Computed values

Formula & Space group & System & Functional & Remark & Result & lab value \\
\hline
zirconium triselenide & P2₁/m, no. 11 & - & r2SCAN-L & - & cell length a 5.494 Å; lattice parameter b 3.776 Å; lattice parameter c 9.729 Å; angle between the a and c axes 97.80 deg & a = 5.411, b = 3.749, c = 9.44 Å (on the paper's own axes) \\
wittichenite (BiCu₃S₃) & - & - & SCAN & - & cell length a 6.735 Å; lattice parameter b 7.516 Å; lattice parameter c 10.475 Å & a = 6.716, b = 7.723, c = 10.395 Å (diffraction, on the paper's own axes) \\
Ti2AlN & P63/mmc & - & DFT-r2SCAN & - & bulk modulus K 168 GPa & bulk modulus 169 GPa (MAX phase) \\
indium arsenide & - & - & PET-OMAD, Reuss's bound at 300 K, on a structure that the potential relaxed and DFT didn't & - & bulk modulus K 52 GPa & bulk modulus 60 GPa (zincblende) \\
CsBiGeS4 & P21/c & - & r2SCAN+rVV10 & - & formation energy -0.8 eV per atom & - \\
Li2BeF4 & R-3 & - & DFT-PBE & - & calculated minimum direct band gap 7.67 eV & - \\
rhombohedral lithium niobate & R3c, no. 161 & r2SCAN-optimized structure & r2SCAN with independent particles and r2SCAN's gap & - & ε∞ 5.20 & electronic permittivity 4.5 (single crystal, at 1060 nm, square of refractive index at 1.06 um) \\
Na2Te & Fm-3m & - & DFT-HSE06 & - & formation energy -1.1 eV per atom & formation enthalpy -84 kcal/mol (298 K) \\
γ-copper(I) iodide & - & - & r2SCAN+D3 & - & ε∞ 5.76 & electronic permittivity 5.5 (zincblende) \\
BiCdO2Cl & P21/m & - & optB86b-vdW & - & formation energy -1.3 eV per atom & - \\
double perovskite barium magnesium tungstate & Fm-3m, no. 225 & - & MS2 & - & cell length a 8.088 Å & a = 8.112 Å (single crystal, 300 K, single-crystal X-ray diffraction) \\
alpha-MoSi2 & I4/mmm & - & OFR2 & - & bulk modulus K 218 GPa & bulk modulus 210 GPa \\
BaGd₂ZnO₅ & Pnma, no. 62 & - & r2SCAN+rVV10 & - & Gd spin magnetic moment ms 6.86 μ_B & - \\
rock salt potassium iodide & - & geometry optimized at the r²SCAN+rVV10 level & r2SCAN+rVV10 with independent particles and HSE06's gap, where absorption reaches 1 per μm & - & calculated optical (excitonic) gap 5.04 eV & band gap 6.0 eV (rocksalt) \\
LiMnPO4 & Pnma & - & HSE06+D3 & D3 may have made this false & cell length a 10.388 Å; lattice parameter b 6.051 Å; lattice parameter c 4.684 Å & a = 10.46, b = 6.1, c = 4.744 Å (diffraction, on the paper's own axes) \\
ErBiW₂O₉ & Pnma, no. 62 & r2SCAN-optimized structure & PBE0 & 4f levels left out & calculated VBM–CBM gap 4.9 eV & - \\